{"formula": "MnAsO4", "sg": "P21/c", "xc": "HSE06", "electronic dielectric constant": 3.82, "RI": 1.95, "Δn": 0.115, "reflectivity below the band gap": 0.104, "high-frequency polarizability α∞ [Å³ per formula unit]": 8.35}
{"formula": "Sr2MgTeO6", "sg": "C2/m", "xc": "HSE06", "electronic dielectric constant": 3.35, "RI": 1.83, "Δn": 0.007, "reflectivity below the band gap": 0.086, "high-frequency polarizability α∞ [Å³ per formula unit]": 13.0}
{"formula": "MgHfWO6", "sg": "P42nm", "xc": "r²SCAN", "electronic dielectric constant": 4.74, "ionic dielectric constant ε_ion": 23.4, "RI": 2.18, "Δn": 0.077, "reflectivity below the band gap": 0.137, "high-frequency polarizability α∞ [Å³ per formula unit]": 13.7}
{"formula": "Eu(SO4)(OH)", "sg": "P21/c", "xc": "r2SCAN and HSE06", "electronic dielectric constant": 3.05, "ionic dielectric constant ε_ion": 8.00, "RI": 1.75, "Δn": 0.020, "reflectivity below the band gap": 0.074, "high-frequency polarizability α∞ [Å³ per formula unit]": 8.67}
{"formula": "CaScMo2O8", "sg": "I-4", "xc": "HSE06", "electronic dielectric constant": 4.61, "RI": 2.15, "Δn": 0.047, "reflectivity below the band gap": 0.133, "high-frequency polarizability α∞ [Å³ per formula unit]": 18.5}
{"formula": "VF3·2H2O", "sg": "P21/c", "xc": "r2SCAN+U+rVV10 and HSE06", "electronic dielectric constant": 2.30, "ionic dielectric constant ε_ion": 2.91, "RI": 1.52, "Δn": 0.052, "reflectivity below the band gap": 0.042, "high-frequency polarizability α∞ [Å³ per formula unit]": 6.49}
{"formula": "wurtzite CdSe", "xc": "HSE06", "electronic dielectric constant": 5.96, "RI": 2.44, "Δn": 0.019, "reflectivity below the band gap": 0.175, "high-frequency polarizability α∞ [Å³ per formula unit]": 8.46, "observed": "electronic permittivity 6.4, refractive index 2.4 (at 4300 nm), size of the birefringence 0.019 (single crystal, positive (ne > no))"}
{"formula": "double perovskite Sr2YTaO6", "xc": "r²SCAN", "electronic dielectric constant": 4.04, "ionic dielectric constant ε_ion": 22.3, "RI": 2.01, "Δn": 0.010, "reflectivity below the band gap": 0.113, "high-frequency polarizability α∞ [Å³ per formula unit]": 16.9}
{"formula": "Sr3Sc(BO3)3", "sg": "R-3", "xc": "r²SCAN", "electronic dielectric constant": 3.15, "ionic dielectric constant ε_ion": 7.98, "RI": 1.77, "Δn": 0.035, "reflectivity below the band gap": 0.078, "high-frequency polarizability α∞ [Å³ per formula unit]": 19.4}
{"formula": "Ca3GeSi2O9", "sg": "P-1", "xc": "r²SCAN", "electronic dielectric constant": 2.79, "ionic dielectric constant ε_ion": 4.55, "RI": 1.67, "Δn": 0.021, "reflectivity below the band gap": 0.063, "high-frequency polarizability α∞ [Å³ per formula unit]": 18.2}
{"formula": "cubic perovskite RbMnF3", "xc": "HSE06", "electronic dielectric constant": 2.26, "RI": 1.50, "Δn": 0.000, "reflectivity below the band gap": 0.041, "high-frequency polarizability α∞ [Å³ per formula unit]": 5.40, "observed": "electronic permittivity 2.09 (single crystal, infrared reflectivity at room temperature), refractive index 1.483 (powder, at 589 nm, grain immersion)"}
{"formula": "Sr2Pt3O8", "sg": "C2/m", "xc": "HSE06", "electronic dielectric constant": 4.66, "RI": 2.16, "Δn": 0.469, "reflectivity below the band gap": 0.135, "high-frequency polarizability α∞ [Å³ per formula unit]": 24.1}
{"formula": "CoFeF6", "sg": "P-1", "xc": "HSE06", "electronic dielectric constant": 2.78, "RI": 1.67, "Δn": 0.042, "reflectivity below the band gap": 0.063, "high-frequency polarizability α∞ [Å³ per formula unit]": 8.80}
{"formula": "K3Nd(PO4)2", "sg": "P21/m", "xc": "r²SCAN", "remark": "has imaginary modes", "electronic dielectric constant": 2.72, "RI": 1.65, "Δn": 0.044, "reflectivity below the band gap": 0.060, "high-frequency polarizability α∞ [Å³ per formula unit]": 17.5, "ωLO,max [cm^-1]": 1124}
{"formula": "La3NS3", "sg": "Pnma", "xc": "r²SCAN", "electronic dielectric constant": 6.38, "ionic dielectric constant ε_ion": 13.6, "RI": 2.53, "Δn": 0.029, "reflectivity below the band gap": 0.187, "high-frequency polarizability α∞ [Å³ per formula unit]": 26.1}
{"formula": "Na8SnSi6O18", "sg": "R-3m", "xc": "r²SCAN", "electronic dielectric constant": 2.54, "ionic dielectric constant ε_ion": 6.46, "RI": 1.59, "Δn": 0.003, "reflectivity below the band gap": 0.052, "high-frequency polarizability α∞ [Å³ per formula unit]": 32.1}
{"formula": "Sr(HSeO3)2", "sg": "P-1", "xc": "r2SCAN and r2SCAN+rVV10", "electronic dielectric constant": 2.95, "ionic dielectric constant ε_ion": 3.84, "RI": 1.72, "Δn": 0.128, "reflectivity below the band gap": 0.070, "high-frequency polarizability α∞ [Å³ per formula unit]": 13.9}
{"formula": "Ba2NiPtO6", "sg": "P-3m1", "xc": "r2SCAN+U", "electronic dielectric constant": 5.26, "ionic dielectric constant ε_ion": 27.4, "RI": 2.29, "Δn": 0.613, "reflectivity below the band gap": 0.154, "high-frequency polarizability α∞ [Å³ per formula unit]": 20.0}
{"formula": "Na2CoSe2", "sg": "Ibam", "xc": "HSE06", "electronic dielectric constant": 4.78, "RI": 2.19, "Δn": 0.275, "reflectivity below the band gap": 0.139, "high-frequency polarizability α∞ [Å³ per formula unit]": 15.3}
{"formula": "BrCl", "sg": "Cmcm", "xc": "HSE06", "electronic dielectric constant": 4.90, "RI": 2.21, "Δn": 1.360, "reflectivity below the band gap": 0.143, "high-frequency polarizability α∞ [Å³ per formula unit]": 7.59}
{"formula": "Sm2O2Se", "sg": "P-3m1", "xc": "HSE06", "electronic dielectric constant": 4.97, "RI": 2.23, "Δn": 0.005, "reflectivity below the band gap": 0.145, "high-frequency polarizability α∞ [Å³ per formula unit]": 12.7}
{"formula": "Sr2Ag(BO3)2", "sg": "C2/m", "xc": "r2SCAN and HSE06", "electronic dielectric constant": 4.08, "ionic dielectric constant ε_ion": 6.11, "RI": 2.02, "Δn": 0.630, "reflectivity below the band gap": 0.114, "high-frequency polarizability α∞ [Å³ per formula unit]": 16.8}
{"formula": "NaAs", "sg": "P212121", "xc": "r²SCAN", "electronic dielectric constant": 8.39, "ionic dielectric constant ε_ion": 5.48, "RI": 2.90, "Δn": 0.550, "reflectivity below the band gap": 0.237, "high-frequency polarizability α∞ [Å³ per formula unit]": 8.19}
{"formula": "monoclinic ZnMoO4", "xc": "r²SCAN", "electronic dielectric constant": 5.46, "ionic dielectric constant ε_ion": 14.3, "RI": 2.34, "Δn": 0.237, "reflectivity below the band gap": 0.161, "high-frequency polarizability α∞ [Å³ per formula unit]": 9.33}